Formula	Symmetry	System	experiment	Theory	Remark	Result
Ge2SiN4	I-42d	+2% biaxial strain in the (001) plane	-	GGA-PBE	-	atomic volume 11.3 Å³/atom
B2 NiZn	-	-	volume = 12.30 Å³/atom (diffraction)	revTPSS	-	atomic volume 11.2 Å³/atom
CuPt-ordered Ga2PAs	No. 160	+0.75% biaxial strain in the (11-20) plane	-	PET-OMat-S (machine-learned potential)	without LO-TO splitting	maximum zone-center phonon frequency (no LO-TO splitting) 331 cm-1
Cd2Zn3S3Te2	R3m	-1% biaxial strain in the (11-20) plane	-	CHGNet 0.3.0+D3(BJ) (machine-learned potential)	-	atomic volume 24.8 Å³/atom